Simulation summary

We ran r²SCAN on hexagonal Fe3 Ga1 Si2 Ti3 (#189) and found that its largest atomic moment is 2.24 μB, its magnetisation is 0.00 T, its size of the spin polarisation at Fermi level is 0.00 % and its lead of parallel spins over the best other order is -106 meV per magnetic atom.
When the tetragonal Ag2 Ge1 Hg1 Te4 (1 0 1) surface (#121) is calculated with r²SCAN+D4, the surface energy is 0.33 J/m2.
We ran r²SCAN+rVV10 on wurtzite ZnO (P63mc) and found that its volume is 11.7 Å³/atom. When it is measured, the volume is 11.90 Å³/atom (293 K, diffraction).
We ran r²SCAN+U+rVV10 on Cs3MnI6 (P21/c) and found that its bulk modulus is 10 GPa.
We ran r²SCAN+rVV10 on monoclinic Ir2 Mo1 O7 (#14) and found that its volume is 11.0 Å³/atom.
We ran r²SCAN on cubic Co2 Fe1 Hf3 N1 (#216) and found that its volume is 14.1 Å³/atom.
When tetragonal nickel ferrite (#91) is calculated with derived from the RPA on the spins' coupling (on r²SCAN+U's orbitals), the absolute difference in energy between parallel spins and the best other order by the RPA is 205 meV per magnetic atom.
When cubic Cr3 Pt1 (#223) is calculated with r²SCAN, the energy of formation is -0.15 eV/atom.